At the DFT (LDA) level, La4Rh4PbSi3 in I4mm shows a calculated band gap of 0.00 eV.

At the r2SCAN+D4 level, trigonal SrCuO6I in P312, trigonal (under uniaxial strain of +0.75% in the [1-100] direction) shows a calculated band gap of 1.17 eV.

At the DFT-HSE06 level, tetragonal InScB2As4 in I-42m, tetragonal shows a calculated band gap of 0.63 eV.

At the mBEEF level, CaSbNO2 in Ima2 shows a calculated band gap of 0.85 eV.

At the DFT-HSE06 level, ZrGeO4 in Cmmm shows a calculated band gap of 3.08 eV.

According to DFT-HSE06, rocksalt radium selenide in Fm-3m, cubic has a calculated band gap of 3.06 eV.

According to DFT-HSE06, InGaAl2P2Sb2 in P2 (+2.4% biaxial strain in the (001) plane) has a calculated band gap of 0.79 eV.

According to AK13, monoclinic ordered AgAlSe1.5Te0.5 in C2, monoclinic has a calculated band gap of 2.55 eV.

At the DFT-r2SCAN level, CsNaMg2P2 in P4mm shows a calculated band gap of 1.56 eV.

According to DFT-r2SCAN, monoclinic ordered Cu2ZnSiSe0.5S3.5 in Pm, monoclinic has a calculated band gap of 1.61 eV.

According to DFT-HSE06, trigonal GaAlNP in P3m1, trigonal (under uniaxial strain of +4.5% in the [0001] direction) has a calculated band gap of 0.00 eV.

According to DFT-PBEsol, orthorhombic La2RhGe in Amm2, orthorhombic has a calculated band gap of 0.00 eV.

At the evGW@r2SCAN level, rhombohedral CaY2TiO6 in R3, rhombohedral shows a calculated band gap of 7.06 eV.

According to DD-RSH-CAM, TiZrSnS6 in Cm (+1.6% biaxial strain in the (001) plane, other dimensions held) has a calculated band gap of 1.51 eV.

At the r2SCAN+SOC level, tetragonal Mg3Ti2Ru in P4/mmm, tetragonal shows a calculated band gap of 0.00 eV.

Experimentally, Ba2BiTaO6 (R-3) has a band gap of 3.2 eV (film, 40 nm, optical absorption). According to BEEF-vdW, monoclinic Ba2BiTaO6 in C2/m, monoclinic (under uniaxial strain of +2% in the [001] direction) has a calculated band gap of 2.54 eV.

At the DFT (LDA) level, Al2RuGa3 in R-3m shows a calculated band gap of 0.00 eV.

According to DFT-PBEsol, orthorhombic Ag3H2F in Immm, orthorhombic (at 1.5 GPa) has a calculated band gap of 0.00 eV.

According to DFT-HSE06, orthorhombic SrCdO2 in Pnma, orthorhombic has a calculated band gap of 2.03 eV.

At the DFT (LDA) level, tetragonal InGaAlBSb4 in I-4, tetragonal shows a calculated band gap of 0.32 eV.

According to DFT-HSE06, orthorhombic PdCd2Au in Fmmm, orthorhombic (remark: doubtful: it relaxed to a cell whose proportions differ from the given one's by over 8%) has a calculated band gap of 0.00 eV.

At the DFT-r2SCAN level, TiSiO4 in I41md shows a calculated band gap of 2.06 eV.

According to PBEsol+DMFT, anti-CdI2-type dititanium oxide in P-3m1, trigonal (shear strain of +3% between the [11-20] and [1-100] directions) has a calculated band gap of 0.00 eV.

At the LDA+U level, tetragonal Ba2V2Se2OF2 in I4/mmm, tetragonal (under uniaxial strain of +1.5% in the [100] direction) (remark: not the ground state) shows a calculated band gap of 1.00 eV.

According to vdW-DF, SrPdAuSiGe in C2 has a calculated band gap of 0.00 eV.

In the lab, SnO2 (rutile, P42/mnm) shows a band gap of 3.62 eV (298 K). At the DFT-r2SCAN level, orthorhombic SnO2 (stannic oxide) in Pnma, orthorhombic shows a calculated band gap of 1.77 eV.

At the DFT-PBEsol level, rhombohedral Ta2PtCu3 in R-3m, rhombohedral (in the unit cell of Ta2PtAl3) shows a calculated band gap of 0.00 eV.

According to vdW-DF-cx, trigonal Ca3STe2 in P-3m1, trigonal has a calculated band gap of 1.31 eV.

At the rSCAN level, BaAuAl6 in P4/mmm shows a calculated band gap of 0.00 eV.

According to DFT-HSE06, Rb2LiLuF6 in Fm-3m has a calculated band gap of 9.06 eV.

At the DFT-PBEsol level, tetragonal Li2LaAlO4 in I-42m, tetragonal ((110)-plane biaxial strain: +2.4%, cell clamped out of plane) shows a calculated band gap of 4.47 eV.

At the DFT-HSE06 level, tetragonal ordered Ge0.75Si0.25 in P-4m2, tetragonal shows a calculated band gap of 0.97 eV.